Simulation summary

- Lu2CuS2O14Te2 (space group No. 2): r²SCAN+U atomic volume 14.1 Å³ per atom; vs lab value: volume 13.99 Å³/atom (298 K, diffraction)
- Ca2Rh2Zn3Ga (space group Cm): r²SCAN elastic stiffness C11 84.2 GPa, elastic stiffness C12 51.4 GPa, elastic stiffness C13 46.2 GPa, elastic stiffness C22 118 GPa, elastic stiffness C23 61.3 GPa, elastic stiffness C33 88.8 GPa
- TlY2F7 (space group Cmmm): r²SCAN calculated lowest direct bandgap 6.02 eV, calculated band gap including spin-orbit coupling 5.52 eV
- Ir2Ac4Se (space group No. 166): r²SCAN+rVV10 average Bader charge of Ac 1.41 e, average Bader charge of Ir -2.11 e, average Bader charge of Se -1.41 e
- Sn2AgLaSe4 (space group No. 10): r²SCAN+rVV10 average Bader charge of Ag 0.37 e, average Bader charge of La 1.80 e, average Bader charge of Sn 0.95 e, average Bader charge of Se -1.02 e
- ordered Cs0.5Rb1.5CdPb (space group No. 6): r²SCAN energy separation between the two highest valence bands 0.28 eV
- YbPdIn2 (space group Cmcm): r²SCAN plasma frequency ω_p 4.12 eV, v_F,rms 4.59 ×10⁵ m/s, resistivity–mean free path product (ρλ) 14.3 ×10⁻¹⁶ Ω m², plasma frequency along the direction where it is lowest 3.87 eV, maximum plasma frequency 4.42 eV, product of resistivity and electron mean free path along the most favourable axis 12.8 ×10⁻¹⁶ Ω m²
- C2H6N4S (space group P-1): r²SCAN+rVV10 electron effective mass m_n* (density of states) 6.7 m_e, conduction band effective density of states N_c at room temperature 4.4e+20 cm^-3, energy separation between the two lowest conduction bands 0.19 eV, hole mass 7.9 m_e, m_h* (DOS) 7.1 m_e, valence band effective density of states N_v at room temperature 4.8e+20 cm^-3